{"compound": "C4H13Na5O16P2", "space_group": "C2/c", "method": "r²SCAN+rVV10", "effective mass mn* for electrons 7° away from the a axis [mₑ]": 2.0, "electron m* at 7° relative to the a–b plane normal [mₑ]": 3.5, "conduction-band effective mass along b [mₑ]": 37}
{"compound": "V8MoRu2", "space_group": "C2/m", "method": "r²SCAN", "C11 [GPa]": 323, "C12 [GPa]": 178, "C13 [GPa]": 194, "C22 [GPa]": 351, "C23 [GPa]": 183, "C33 [GPa]": 323}
{"compound": "TlCuOsCl6", "space_group": "C2, no. 5", "method": "r²SCAN+rVV10", "ΔEf [eV per atom]": -0.78}
{"compound": "FeZn8", "space_group": "I4/mmm", "method": "r²SCAN", "total magnetic moment per atom [μ_B/atom]": 0.00}
{"compound": "SnTe", "space_group": "P63/mmc, no. 194", "method": "r²SCAN+rVV10", "cell volume per atom [Å³/atom]": 32.2, "experimental value": "SnTe (Fm-3m): volume 31.11 Å³/atom (diffraction)"}
{"compound": "ScAgGa4", "space_group": "Immm, no. 71", "method": "r²SCAN", "ρ × λ (worst axis) [×10⁻¹⁶ Ω m²]": 17.8}
{"compound": "Au2ZrGe", "space_group": "P4/mmm", "method": "r²SCAN", "N(EF) with SOC [per eV per atom]": 0.28}
{"compound": "Er3NiGaS7", "space_group": "P63, no. 173", "method": "r²SCAN", "spacing between the uppermost valence band and the next one of like spin [eV]": 0.00}
{"compound": "Sc4Co3Au", "space_group": "P4/mmm, no. 123", "method": "r²SCAN", "largest local spin moment inside an integration sphere [Bohr magnetons]": 1.31}
{"compound": "LaNi5Sn2", "space_group": "Immm, no. 71", "method": "r²SCAN", "400–700 nm absorption cross section per volume of a sphere in water in the small-particle limit [μm²/μm³]": 21, "700–1350 nm absorption cross section per volume of a sphere in water in the small-particle limit [μm²/μm³]": 5.3}
{"compound": "CaLaPt4", "space_group": "F-43m", "method": "r²SCAN", "calcium 3d density of states at the Fermi energy per eV per calcium atom": 0.25, "lanthanum 5d density of states at the Fermi energy per eV per lanthanum atom": 0.70, "lanthanum 4f density of states at the Fermi energy per eV per lanthanum atom": 0.092, "platinum 5d density of states at the Fermi energy per eV per platinum atom": 0.57}
{"compound": "GdCoC", "space_group": "P42/mmc, no. 131", "method": "r²SCAN", "C11 [GPa]": 309, "C12 [GPa]": 47.6, "C13 [GPa]": 64.9, "C33 [GPa]": 208, "C44 [GPa]": 38.8, "C66 [GPa]": 26.8}